{"formula": "Ra", "sg": "Im-3m", "case": "(110) surface, 17.9 Å film", "xc": "r2SCAN+SOC", "computed bandgap [eV]": 0.00}
{"formula": "Li3PS4 (lithium thiophosphate)", "sg": "#121", "xc": "PBE0@PBE", "computed bandgap [eV]": 4.76}
{"formula": "K2La2Zr3SnO12", "sg": "#107", "xc": "PBE0+D3(BJ)-ATM", "computed bandgap [eV]": 5.48}
{"formula": "Hf2GeSiO8", "sg": "#12", "xc": "DFT-PBE", "computed bandgap [eV]": 1.58}
{"formula": "epsilon-indium sulfide (10-11)", "case": "8.2 Å slab", "xc": "HSE06@PBE", "computed bandgap [eV]": 2.18, "experiment": "bulk In2S3 (β, I41/amd): band gap 2.0 eV"}
{"formula": "Ti3N2 (0001)", "sg": "#167", "case": "9.5 Å slab", "xc": "WC", "computed bandgap [eV]": 0.00}
{"formula": "GaAlNP", "sg": "P3m1", "case": "(11-20) surface, 7.0 Å film", "xc": "HSEsol", "computed bandgap [eV]": 2.10}
{"formula": "marcasite-type ruthenium diantimonide", "xc": "DFT-PBE", "computed bandgap [eV]": 0.00, "experiment": "band gap 0.3 eV (powder, 300 K, thermal activation of conductivity)"}